r2SCAN + SOC gives orthorhombic NbIrSi in Pnma (remark: The undoped crystal's own electrons and holes change the coefficient by 10 μV/K or more up to 10²¹ per cm³ at 300 K, up to 10²¹ at 600 K and up to 10²¹ at 900 K, and the second set's often at heavier doping and lower temperature too. Those values, of which some even have their sign reversed, hang on the overlap, and on giving electrons and holes the same relaxation time. HSE06 gives these bands no gap) a 300 K conductivity-to-relaxation-time ratio (undoped) of 59 ×10¹⁸ per Ω m s, a 600 K conductivity-to-relaxation-time ratio (undoped) of 59 ×10¹⁸ per Ω m s and a 900 K conductivity-to-relaxation-time ratio (undoped) of 61 ×10¹⁸ per Ω m s.
r2SCAN+rVV10 gives orthorhombic KNaSe in Pnma (at 300 K) a frequency at 50% cumulative lattice thermal conductivity of 47 cm-1 and a frequency at 90% cumulative lattice thermal conductivity of 98 cm-1.
r2SCAN gives Y3Rh2PdSn3 in P-62m a T_c (μ* = 0.10) of 0.00 K and a T_c (μ* = 0.16) of 0.00 K.
r2SCAN+U and HSE06 gives inverse spinel nickel aluminate in P4_122 an ε_s of 8. When NiAl2O4 (alloy, Fd-3m) is measured, the static permittivity is 8.04 (microwave measurement).
r2SCAN+U gives trigonal La3Cu2CoO9 in P-3m1 (remark: has imaginary modes; without LO-TO splitting) a maximum zone-center phonon frequency (no LO-TO splitting) of 641 cm-1.
r2SCAN + SOC gives In4As3P in Pmm2 (remark: The undoped crystal's own electrons and holes change the coefficient by 10 μV/K or more up to 10¹⁸ per cm³ at 600 K and up to 10¹⁹ at 900 K, and the second set's often at heavier doping and lower temperature too. Those values, of which some even have their sign reversed, hang on the gap, and on giving electrons and holes the same relaxation time. r2SCAN usually makes a gap too narrow. HSE06 gives these bands a gap of 0.59 eV) an intrinsic carrier concentration at 300 K of 5.1e+15 per cm³, an intrinsic carrier concentration at 600 K of 2.7e+17 per cm³ and an intrinsic carrier concentration at 900 K of 1.4e+18 per cm³.
r2SCAN+rVV10 predicts that Bi3SiS6 in Cmc21 has a computed E_g^SOC of 0.00 eV.
r2SCAN gives hexagonal BaSn3 in P6_3/mmc a maximum phonon frequency of 142 cm-1, an average phonon wavenumber of 81 cm-1, a Debye temp. (from avg. phonon frequency) of 155 K, a largest gap in the vibrational density of states (VDOS) of 0 cm-1, a phonon zero-point energy E_ZP of 15.1 meV/atom and a gravimetric heat capacity at constant volume (298 K) of 0.199 J/(g K).